Calculated properties

r2SCAN meta-GGA run on Na7Ge2SbO10 in C2/m finished: calculated density = 4.47 g/cc, decomposition energy ΔE_d (compound minus competing phases) = 76 meV/atom, atomisation energy per atom = 4.14 eV atom⁻¹
G0W0@r2SCAN (with r2SCAN's spin-orbit coupling added) run on LiBa2AsTe in P63/mmc finished: smallest direct bandgap in single-shot GW (G₀W₀) with spin–orbit effects = 2.56 eV, calculated difference between the direct and fundamental band gaps (G0W0+SOC) = 0.42 eV
r2SCAN+U run on FeSbO4 in P21/c finished: heat of formation = -1.70 eV atom⁻¹
DFT (PBE) run on MgCs2SiO4 in F-43m finished: calculated density = 4.42 g/cc, decomposition energy ΔE_d (compound minus competing phases) = -10 meV/atom, atomisation energy per atom = 4.88 eV atom⁻¹
r2SCAN+rVV10 run on TbCsSiS4 in P2_12_12_1 finished: average volume per atom = 26.4 A^3/atom; vs observed: volume 26.80 Å³/atom (diffraction)
r2SCAN meta-GGA run on CuRhRuZr6 in I4cm finished: calculated energy gap = 0.00 eV
DFT (PBEsol) run on Fe2O5As in Cc finished: maximum local magnetic moment = 3.33 Bohr magnetons, μ_0M_s = 0.00 T, E(lowest non-FM order) − E(FM) = -158 meV per magnetic atom
r2SCAN meta-GGA run on BeGeN2 in Pca2_1 finished: magnetization M = 0.00 μB/atom
r2SCAN+rVV10 run on ordered Rb0.25K0.75Cl in Pm-3m finished: calculated energy gap = 5.67 eV
r2SCAN+rVV10 run on K2Ti6O13 in C2/m finished: calculated energy gap = 3.07 eV
r2SCAN+rVV10 run on SnBa2OS3 in P2_1/m finished: magnetization M = 0.00 μB/atom
DFT (PBE) run on CaLa3CuSb4 in R3m finished: heat of formation = -1.04 eV atom⁻¹
HSE06 hybrid DFT run on NbInI8 in Cmcm finished: calculated minimum direct energy gap = 1.51 eV
r2SCAN meta-GGA run on Co2(PO4)F in I41/amd finished: calculated energy gap = 1.28 eV
DD-r2SCANH with spin-orbit coupling run on Li2CsF3 in Cmc2_1 finished: calculated energy gap = 12.39 eV
r2SCAN meta-GGA run on ThRa2SbO6 in R-3 finished: calculated density = 8.60 g/cc, decomposition energy ΔE_d (compound minus competing phases) = 89 meV/atom, atomisation energy per atom = 5.68 eV atom⁻¹
r2SCAN meta-GGA run on NaSnSb in R-3m finished: calculated density = 4.56 g/cc, decomposition energy ΔE_d (compound minus competing phases) = -19 meV/atom, atomisation energy per atom = 2.60 eV atom⁻¹
DFT (PBE) run on Mg4KSb3 in P4/mmm finished: magnetization M = 0.00 μB/atom
r2SCAN+U run on VCrKO6 in P-1 finished: average volume per atom = 14.4 A^3/atom
spin-polarised G0W0@r2SCAN run on WMnCa2O6 in R3 finished: energy of the lowest unoccupied d state above the CBM (G0W0 from r2SCAN) = 0.00 eV
HSE06 hybrid DFT run on AuRbTe in Pmma finished: calculated energy gap = 1.53 eV
HSE06 hybrid DFT run on pyrite-type magnesium ditelluride in Pa-3 finished: calculated energy gap = 1.87 eV
r2SCAN meta-GGA run on Fe2Ti2H in Pmma finished: maximum local magnetic moment = 2.07 Bohr magnetons, μ_0M_s = 0.32 T, absolute value of the spin polarization at E_F = 4 %, E(lowest non-FM order) − E(FM) = 27 meV per magnetic atom
r2SCAN meta-GGA run on Sn3Ir2RhY3 in P-62m, ISPIN = 1 finished: calculated density = 9.77 g/cc, atomisation energy per atom = 5.58 eV atom⁻¹, Fermi-level density of states = 0.50 per eV per atom